Simulation summary

DFT (r2SCAN) run on In3Al2PAs4 (Imm2), (100) surface, 6.2 Å film finished: valence band maximum below the vacuum level = 5.3 eV
LAK run on HfTiCrN3 (P3m1, #156) (remark: not the ground state) finished: near-Fermi-level density of states (DOS, window half-width ≈ 0.4 eV) = 0.311 states/eV per atom, spin polarization P close to the Fermi level = -7.62 %, largest atomic spin magnetic moment = 2.617 Bohr magnetons
r2SCAN0 run on CuMg2F8 (C2/m, #12) finished: magnetization M = 0.1 μB per atom
DFT (r2SCAN) run on Ga4NiCoBa2 (P-1, #2) finished: formation energy per atom = -0.4 eV per atom
vdW-DF-C09 run on Zn2Sc (10-10) (P6_3/mmc, #194), 4.5 Å slab finished: near-Fermi-level density of states (DOS, window half-width ≈ 0.2 eV) = 1.215 states/eV per atom
PET-OMat-S (machine-learned potential) run on Mn2VAs (110) (Fm-3m, #225), 12.0 Å slab finished: surface formation energy = 1.7 J/m2
DFT (PBEsol) run on Au2Pd6V (C2/m, #12) finished: magnetization M = 0.1 μB per atom
rVV10 run on Sn3PtS4Se4 (P1), neutral S vacancy (site 2 of 4), 24-atom cell finished: calculated electronic gap between occupied and empty levels = 0.000 eV
DFT (r2SCAN) run on NbSi2C3 (100) (Imm2, #44), 9.4 Å slab finished: surface formation energy = 2.0 J/m2
MACE-MPA-0 (machine-learned potential) run on V2Ca2O7 (C2/m, #12) finished: K0 = 72 GPa
hybrid DFT (HSE06) run on Ga2InBNP3 (P1, #1) (remark: doubtful: it includes the strain energy of another functional's geometry) finished: mixing energy relative to Ga3BNP3 and In3BNP3 in the Cm structure = 34.62 meV/atom
hybrid DFT (HSE06) run on D019 Fe3Ge (P63/mmc) (remark: doubtful: the cells may differ in a second way, such as a distortion that only some of them made, so their differences needn't come from the stated change) finished: near-Fermi-level density of states (DOS, window half-width ≈ 0.4 eV) = 0.335 states/eV per atom, spin polarization P close to the Fermi level = -35.77 %, largest atomic spin magnetic moment = 3.104 Bohr magnetons [expt.: ordered moment = 2 μB (hexagonal kagome, Mn3Sn type, for Fe)]
HSE06+D3 run on SnGeSe4 (C2/c, #15), 2D sheet, number of layers: 1 finished: calculated smallest direct gap = 1.167 eV
hybrid DFT (HSE06) run on CaIn2PbBr6 (R3), neutral In vacancy (site 2 of 2), 30-atom cell, from the pure elements (remark: doubtful: it includes the strain energy of another functional's geometry) finished: formation enthalpy = 1.3 eV
hybrid DFT (HSE06) run on Co2Rh (101) (P4/nmm, #129), 10.0 Å slab finished: calculated bandgap energy = 0.0 eV
HSE06+D3 run on AlLiP2S6 (C2/c, #15), 2D sheet, thickness of 2 layers finished: cleaving energy = 0.2 J/m2